Computed values

formula  symmetry  system  theory  remark  result  experiment
monoclinic WO3  P21/c  -1% uniaxial strain along [100]  DFT (PBE)  doubtful: the cells may differ in a second way, such as a distortion that only some of them made, so their differences needn't come from the stated change  calculated energy band gap 1.32 eV  unstrained WO3 (P21/c): band gap 2.7 eV (indirect)
α-NaS  -  at 1 GPa  DFT (PBE)  without LO-TO splitting  highest-frequency Γ mode without LO–TO splitting 465 cm⁻¹  NaS (P63/mmc) at ambient pressure: highest zone-centre phonon 450 cm⁻¹ (powder, Raman)
thortveitite-type Y₂Si₂O₇  -  -  PET-MAD-S 1.6+D3(BJ) (machine-learned potential)  -  average volume per atom 12.9 Å³/atom  volume 12.91 Å³/atom (100 K, diffraction)
Ba1 Ca1 Fe1 H6  F-43m, #216  -  DFT (PBEsol)  -  E_f -0.51 eV/atom  -
AgCu2Sn  Amm2  +1.5% biaxial strain in the (100) plane, other dimensions held  DFT (PBEsol)  -  calculated energy band gap 0.00 eV  -
O4 Si1 Sn1  C2, #5  -  MACE-MPA-0 (machine-learned potential)  -  average volume per atom 18.8 Å³/atom  -
S1 Se1 Zn2  P3m1, #156  -  DFT (PBE)  -  a 3.948 Å; c-axis length 19.39 Å; mass density 4.603 g cm⁻³; average nearest-neighbour interatomic distance 2.393 Å  -
Ca1 O6 Sr1 Zr2  P4mm, #99  -  r2SCAN meta-GGA  doubtful  hole effective mass (harmonic mean over directions) 1.704 m_0  -
S2 Se3 Te3 Zn8  Pm, #6  -3% biaxial strain in the (001) plane  DFT (PBE)  -  longest S–neighbour distance in the first coordination sphere 2.407 Å; lattice strain Δd/d0 of the (001) planes 1.742 %  -
Al2 Ir1 Rh1  P4/mmm, #123  -  r2SCAN meta-GGA  -  E_f -1.12 eV/atom  -
C4 Mo1 W3  Imm2, #44  -  MACE-MPA-0 (machine-learned potential)  -  arithmetic mean of the Voigt and Reuss shear moduli 227.7 GPa; VRH-averaged elastic modulus E 586.1 GPa; VRH Poisson's ratio 0.287; speed of sound (longitudinal, polycrystalline) 7.359 km/s; shear sound speed (polycrystalline) 4.021 km/s; Debye temperature ΘD from the average sound velocity 614.5 K  -
ζ′-Au₅Sn  -  +2% uniaxial strain along [11-20]  DFT (PBE)  -  average volume per atom 19.0 Å³/atom  unstrained Au5Sn (R32): volume 17.88 Å³/atom (diffraction)
Al4 As3 P1  Cm, #8  -  GFN1-xTB (tight binding)  without LO-TO splitting  highest-frequency Γ mode without LO–TO splitting 402 cm⁻¹  -
L10 NiFe  P4/mmm, #123  -0.8% uniaxial strain along [001]  EAM (force field)  -  average volume per atom 11.3 Å³/atom  unstrained NiFe (P4/mmm): volume 11.49 Å³/atom (diffraction)
Cr1 K1 Mn1 O4  Pnma, #62  -  r2SCAN meta-GGA  -  highest spin magnetic moment among all atomic sites 3.340 Bohr magnetons  -
Sc4 Se3 Te3  Cm, #8  -  PBE+D3(BJ)  -  DOS at EF 0.158 states/eV per atom  -
Na2BaNBr  P4/mmm  on the lattice of Na2BaNI  PET-OMat-S (machine-learned potential)  -  elastic modulus C44 16.77 GPa  -
C1 O4 Sn1  I-4, #82  +1.2% biaxial strain in the (001) plane  DFT (PBE)  -  lattice strain Δd/d0 of the (001) planes -1.875 %  -
Ge11 Si4 Sn1  Pm, #6  +2% biaxial strain in the (010) plane  GFN1-xTB (tight binding)  -  average volume per atom 24.7 Å³/atom  -
Cl6 Ga1 Li1 Pd1  P-31c, #163  -  WC  doubtful: it includes the strain energy of another functional's geometry  E_f -0.99 eV/atom  -
Br1 Hg2 I1  I4mm, #107  +2% biaxial strain in the (110) plane  DFT (PBEsol)  -  average volume per atom 33.1 Å³/atom  -
Cu2 Fe1 Si1 Te4  Fmm2, #42  -0.8% biaxial strain in the (001) plane  PBE+U  -  magnetic moment per atom 0.00 μB/atom  -
T2-V₅B₂Si  -  +3% uniaxial strain along [110], other dimensions held  DFT (PBEsol)  -  average DOS within approximately ±0.4 eV of the Fermi level 0.502 states/eV per atom; E_strain 13.56 meV/atom; applied uniaxial stress (σ > 0 for tension) 12.93 GPa  -
Bi1 O3 Sc1  R3c, #161  -  DFT (PBEsol)  -  average volume per atom 13.5 Å³/atom  Bi1 O3 Sc1 (C2): volume 13.73 Å³/atom (diffraction)